Calculated properties

Crystal & Symmetry & System & Theory & Remark & Result & measured \\
\hline
ordered In$_{0.2}$Al$_{0.8}$N & R-3m & -0.75% biaxial strain in the (0001) plane & PBEsol & - & lowest optical phonon frequency at Γ (imaginary shown as negative) 118.8 cm^-1; orientationally averaged electronic relative permittivity ε$_r$,∞ 5.942; long-wavelength refractive index n$_∞$ averaged over polarisation directions 2.438; extraordinary minus ordinary refractive index 0.073 & In0.2Al0.8N (alloy, P63mc): electronic permittivity = 4.57 (film, in the basal plane, 300 K, spectroscopic ellipsometry), size of the birefringence = 0.068 (film, at 413 nm, optically positive, spectroscopic ellipsometry) \\
SnC$_2$O$_6$ & C222 & - & HSE06@PBE & - & computed electronic band gap 4.01 eV & - \\
ordered GaSe$_{0.5}$S$_{0.5}$ & P-6m2 & - & LDA & without LO-TO splitting & maximum zone-center phonon frequency (no LO-TO splitting) 351 cm^-1 & GaSe0.5S0.5 (alloy, layered hexagonal, P63/mmc): highest zone-centre phonon = 340 cm⁻¹ (Raman spectroscopy) \\
PbZnO2 & P4mm & - & HSE06@PBE & - & computed electronic band gap 2.94 eV & - \\
tungsten(IV) sulfide & - & two-dimensional crystal, +0.75% biaxial strain in its plane & revPBE & - & computed electronic band gap 1.58 eV & - \\
ordered Ge$_{0.0625}$Si$_{0.9375}$ & Amm2 & -2.4% biaxial strain in the (010) plane, other dimensions held & PBEsol & - & mean nearest-neighbor separation 2.316 Å; minimum first-shell distance around Si 2.311 Å; longest Si–X distance (X = first-shell neighbor) 2.367 Å & - \\
MnZnSb$_2$O$_7$ & C2 & +1.6% uniaxial strain along [010], other dimensions held & PBE & - & net magnetization 0.45 Bohr magnetons per atom & - \\
Ga$_2$PBr & P-6m2 & - & LDA & - & harmonic average of the effective mass of holes over crystal directions 0.815 m0 & - \\
ordered Ta$_{0.5}$Nb$_{0.5}$As$_{0.5}$Sb$_{0.5}$ & Imm2 & - & PET-OMAD-S (machine-learned potential) & - & mean atomic volume 18.9 Å3/atom & - \\
AlB$_2$N$_3$ & Imm2 & +0.75% shear strain between [010] and [001] & mBJ & - & harmonic average of the effective mass of holes over crystal directions 0.804 m0 & - \\
ordered BaZr$_{0.5}$Ti$_{0.5}$O$_3$ & Amm2 & +2% biaxial strain in the (001) plane & PBE & - & electron effective mass 2.00 m0 & - \\
beta-GaS & P63/mmc & -2.25% biaxial strain in the (0001) plane & HSE06@PBE & - & computed electronic band gap 2.44 eV & unstrained GaS (P63/mmc): band gap = 2.5 eV \\
ReSSe & - & two-dimensional crystal & PBE & - & DOS within ~0.2 eV of E$_F$ 0.533 states/eV per atom & - \\
LiAg$_2$Al & Fm-3m & - & PBEsol & - & lowest optical phonon frequency at Γ (imaginary shown as negative) 106.0 cm^-1 & - \\
orthorhombic ReMo$_{2}$WSe$_{8}$ & Pmm2 & +2% biaxial strain parallel to (010) & GFN1-xTB (tight binding) & doubtful: it relaxed to a cell whose proportions differ from the given one's by over 8% & computed electronic band gap 0.00 eV & - \\
Al$_4$Ga$_2$PNAs$_4$ & C222 & - & SevenNet-0 (machine-learned potential) & - & Hill shear modulus 27.08 GPa; VRH-averaged elastic modulus E 72.46 GPa & - \\
silicon ditelluride & P-3m1 & - & PBE+D3(BJ) & - & lowest optical phonon frequency at Γ (imaginary shown as negative) 83.95 cm^-1 & - \\
ZnGeAl & P4mm & - & PBE & - & mean atomic volume 18.3 Å3/atom & - \\
Li2FeP2Se6 & P312 & on the lattice of Li2FeP2S6 & PBEsol & doubtful & computed electronic band gap 0.54 eV & - \\
W$_2$MoReS$_8$ & P3m1 & +1.6% biaxial strain in the (11-20) plane & GFN1-xTB (tight binding) & doubtful: it relaxed to a cell whose proportions differ from the given one's by over 8% & mean atomic volume 17.7 Å3/atom & - \\
corundum-type diindium trioxide & R-3c & +1% biaxial strain in the (11-20) plane & PBE+D3(BJ) & - & computed electronic band gap 0.83 eV & unstrained In2O3 (corundum type, R-3c): band gap = 3.0 eV (approximate) \\
LaAuCoGe2 & I-4m2 & - & LDA & doubtful: it includes the strain energy of another functional's geometry & formation enthalpy -0.53 eV per atom & - \\
Fe2PtNi & P4mm & +2% uniaxial strain along [001] & PBEsol & - & net magnetization 1.59 Bohr magnetons per atom & - \\
θ-Al2O3 & C2/m & - & GW (G0W0 from PBEsol) & - & computed E$_g$ (direct) 7.342 eV & Al2O3 (sapphire, R-3c): band gap = 8.86 eV (perpendicular orientation) \\